- GaAlPSb [No. 156]: r²SCAN average volume per atom 24.5 Å^3/atom
- BaAuZnGa2 [No. 119]: GGA-PBEsol average volume per atom 21.8 Å^3/atom
- BaNi3 [No. 166], uniaxial strain ε = +2% along [0001]: HSE06 average volume per atom 19.4 Å^3/atom
- V5In [Cmmm]: GGA-PBEsol average volume per atom 14.2 Å^3/atom
- Rh10SnPb [No. 12]: LDA average volume per atom 14.3 Å^3/atom
- Ba2SrAu [No. 38]: GGA-PBEsol average volume per atom 45.0 Å^3/atom
- ZrTeS4 [No. 10]: optB88-vdW average volume per atom 23.8 Å^3/atom
- Zr3In [No. 194]: HSE06 average volume per atom 22.4 Å^3/atom [experiment: Zr3In (Pm-3m): volume = 22.18 Å³/atom (diffraction)]